DFT results

- cubic CsK2LaCl6 [Fm-3m, #225]: r²SCAN+rVV10 εp of occupied Cs states -5.31 eV
- orthorhombic K2AgBr3F [Amm2, #38]: r²SCAN+rVV10 maximum local magnetic moment 0.27 μ_B, saturation magnetic polarisation Js 0.00 T, energy of the lowest non-ferromagnetic order relative to the ferromagnetic state -33 meV per magnetic atom
- KGeRuO5 [C2/c]: r2SCAN meta-GGA magnetic moment 0.00 μB/atom
- tetragonal Tl3PS4 [P-421c, #114]: HSE06 hybrid DFT calculated direct band gap 2.58 eV [lab value: Tl3PS4 (Pnma): band gap = 2.2 eV (from P K emission and absorption edges, error 0.3 eV, X-ray emission and absorption)]
- tetragonal Ti2Ag [I4/mmm, #139]: r2SCAN meta-GGA D_calc 6.60 g/cm³, energy relative to competing phases -7 meV atom⁻¹, cohesive energy of the solid 4.12 eV per atom, density of states at the Fermi level 0.54 per eV per atom
- tetragonal Cs2SrV4O12 [P4/mmm, #123]: r2SCAN meta-GGA calculated direct band gap 3.03 eV
- KSc2InTe4 [R-3m]: HSEsol calculated band gap 0.56 eV
- orthorhombic Na5AuO3 [Cccm, #66]: r2SCAN meta-GGA D_calc 4.64 g/cm³, energy relative to competing phases 11 meV atom⁻¹, cohesive energy of the solid 3.17 eV per atom
- Ba2OTe [P3121]: HSE06 hybrid DFT calculated band gap 3.18 eV [lab value: Ba2OTe (P4/nmm): optical gap = 3.0 eV (approximate value)]
- orthorhombic Gd2AgAu2 [Immm, #71]: r2SCAN meta-GGA atomic volume 23.2 Å3/atom
- antiperovskite Sc3AlN: r2SCAN meta-GGA K0 116 GPa
- orthorhombic VCrP [Pnma, #62]: DFT (PBE) formation enthalpy -0.65 eV per atom
- rhombohedral NaSrAgC4 [R3m, #160]: r2SCAN meta-GGA calculated direct band gap 3.16 eV
- rhombohedral Ba2Rh3In [R-3m, #166]: r2SCAN meta-GGA atomic volume 22.0 Å3/atom
- cubic Ba2InNbO6 [Fm-3m, #225]: HSE06 hybrid DFT calculated direct band gap 5.25 eV, D_calc 6.76 g/cm³, energy relative to competing phases -58 meV atom⁻¹
- cubic Laves phase NbCr2: r2SCAN meta-GGA atomic volume 13.8 Å3/atom [lab value: volume = 14.13 Å³/atom (diffraction)]
- BaIr4B4 [P42/n]: DFT (PBEsol) D_calc 13.27 g/cm³, density of states at the Fermi level 0.52 per eV per atom
- CNCl [Pmmn]: PBE+D3 calculated band gap 5.76 eV
- rhombohedral SrHgO2 [R-3m, #166]: r2SCAN meta-GGA r2SCAN high-frequency relative permittivity 3.55
- monoclinic Cu5Mn4F18 [C2, #5]: r2SCAN meta-GGA formation enthalpy -2.30 eV per atom
- monoclinic N2H3I3 [P21/m, #11]: r²SCAN+D4 atomic volume 20.7 Å3/atom
- CuReO4 [P2/c]: r2SCAN meta-GGA magnetic moment 0.00 μB/atom
- tetragonal Li2SCl6 [P42/mnm, #136]: r²SCAN+rVV10 magnetic moment 0.00 μB/atom
- trigonal CoNi2CuAl2 [P-3m1, #164]: r2SCAN meta-GGA shear elastic modulus 77 GPa, Young's modulus (Y) 201 GPa
- MnSnS3 [R3c]: r2SCAN meta-GGA maximum local magnetic moment 4.23 μ_B, saturation magnetic polarisation Js 0.00 T, energy of the lowest non-ferromagnetic order relative to the ferromagnetic state -79.5 meV per magnetic atom
- trigonal Se [P-3m1, #164]: r²SCAN+D3 atomic volume 23.8 Å3/atom [lab value: Se (P21/c): volume = 30.28 Å³/atom (diffraction)]
- Ta2Co5BeB2 [P4/mbm]: DFT (PBE) D_calc 10.87 g/cm³, energy relative to competing phases 3 meV atom⁻¹, cohesive energy of the solid 6.20 eV per atom, density of states at the Fermi level 0.73 per eV per atom
- trigonal MnFeGaGe2 [P3m1, #156]: r2SCAN meta-GGA atomic volume 15.2 Å3/atom
- orthorhombic YZrPS2 [Fddd, #70]: r2SCAN meta-GGA D_calc 3.72 g/cm³, cohesive energy of the solid 5.62 eV per atom
- FeNiSn [F-43m]: r2SCAN meta-GGA magnetic moment 1.29 μB/atom
- hexagonal LuMnCo4 [P6/mmm, #191], double counting: fixed, kelvin: 600: PBEsol+DMFT at 600 K with a fixed double counting, paramagnetic DMFT-calculated electronic gap of the paramagnet 0.0 eV, max. long-lived local moment mz (DMFT, PM phase) 3.0 μ_B, largest equal-time local moment ⟨m_z²⟩^(1/2) from dynamical mean-field theory (DMFT) 3.30 μ_B
- orthorhombic KVBr2F [Pnma, #62]: r2SCAN meta-GGA maximum local magnetic moment 2.14 μ_B, saturation magnetic polarisation Js 0.00 T, energy of the lowest non-ferromagnetic order relative to the ferromagnetic state -108 meV per magnetic atom